Computed values

V3WSe6Te2 in #156 was studied in DFT (PBEsol), where its electronic density of states near the Fermi level (within about 0.4 eV) equals 0.485 states/eV per atom, its electron spin polarization in an energy window around E_F equals -16.43 % and its max. atomic spin moment m_s equals 0.736 μB.
VHfTaC3 in P-3m1 (-0.8% uniaxial strain along [0001]) was studied in rev-vdW-DF2, where its electronic density of states near the Fermi level (within about 0.4 eV) equals 0.333 states/eV per atom.
Within DFT-LDA, ordered CuZnAs0.25P0.75 in #215 (biaxial ε_∥ = -1.5%, (001) plane) is found to have an electronic density of states near the Fermi level (within about 0.4 eV) of 0.089 states/eV per atom and a mean in-plane stress σ_∥ (positive = tensile) of -1.421 GPa.
ordered Nb0.5Ta0.5MoS4 in #187 (pressurized to 1 GPa) was studied in DFT-LDA (remark: doubtful), where its electronic density of states near the Fermi level (within about 0.4 eV) equals 0.343 states/eV per atom.
Within DFT (PBE), TaMo2Cu2Al6 in Cm (+0.8% biaxial strain in the (001) plane) is found to have an electronic density of states near the Fermi level (within about 0.4 eV) of 0.464 states/eV per atom, an E_strain of 1.130 meV/atom and a mean in-plane stress σ_∥ (positive = tensile) of 1.524 GPa.
ordered W0.25Mo0.75N in #186 (biaxial ε_∥ = +1%, (0001) plane) was studied in DFT (r2SCAN), where its electronic density of states near the Fermi level (within about 0.4 eV) equals 0.363 states/eV per atom, its E_strain equals 3.767 meV/atom and its mean in-plane stress σ_∥ (positive = tensile) equals 5.738 GPa.
Within rev-vdW-DF2, Ni3Fe3Se8 in #12 is found to have an electronic density of states near the Fermi level (within about 0.4 eV) of 0.805 states/eV per atom, an electron spin polarization in an energy window around E_F of -12.86 % and a max. atomic spin moment m_s of 0.733 μB.
Ge4Si5C5 in #8 (-3.6% [100] uniaxial strain, lateral dimensions fixed) was studied in DFT-LDA, where its electronic density of states near the Fermi level (within about 0.4 eV) equals 0.098 states/eV per atom.
Sn6In3CuAu2 in #156 (biaxial ε_∥ = +0.8%, (0001) plane) was studied in BLYP, where its electronic density of states near the Fermi level (within about 0.4 eV) equals 0.444 states/eV per atom.
Within DFT (r2SCAN), PtAg3 in #221 is found to have an electronic density of states near the Fermi level (within about 0.4 eV) of 0.285 states/eV per atom.
Al2Ga4N3As3 in #156 (-3% biaxial strain in (0001), no Poisson relaxation) was studied in DFT (PBEsol), where its electronic density of states near the Fermi level (within about 0.4 eV) equals 0.126 states/eV per atom, its E_strain equals 21.63 meV/atom and its mean in-plane stress σ_∥ (positive = tensile) equals -7.366 GPa.
Within DFT (PBE), Co6TiGe6 in #191 (+2% biaxial strain in (11-20), no Poisson relaxation) is found to have an electronic density of states near the Fermi level (within about 0.4 eV) of 0.929 states/eV per atom, an E_strain of 13.84 meV/atom and a mean in-plane stress σ_∥ (positive = tensile) of 7.598 GPa.
Within DFT (PBE), pyrite-type IrO2 is found to have an electronic density of states near the Fermi level (within about 0.4 eV) of 0.624 states/eV per atom.
W3NbS2Se6 in #8 (+1.6% biaxial strain in (001), no Poisson relaxation) was studied in GFN1-xTB (tight binding) (remark: doubtful: the average over energy may be far from the value at the Fermi level itself, and can even change the other way), where its electronic density of states near the Fermi level (within about 0.4 eV) equals 0.316 states/eV per atom.
Within DFT (PBE), Al10WNb in #149 (biaxial ε_∥ = +0.75%, (0001) plane) (remark: doubtful) is found to have an electronic density of states near the Fermi level (within about 0.4 eV) of 0.314 states/eV per atom.
Experimentally, GaV4S8 (rhombohedral lacunar spinel, R3m) has an ordered moment of 0.22 μB (for V, 1.5 K, powder neutron diffraction). Within SCAN, lacunar spinel GaV4S8 in #216 is found to have an electronic density of states near the Fermi level (within about 0.4 eV) of 0.323 states/eV per atom, an electron spin polarization in an energy window around E_F of -26.17 % and a max. atomic spin moment m_s of 1.310 μB.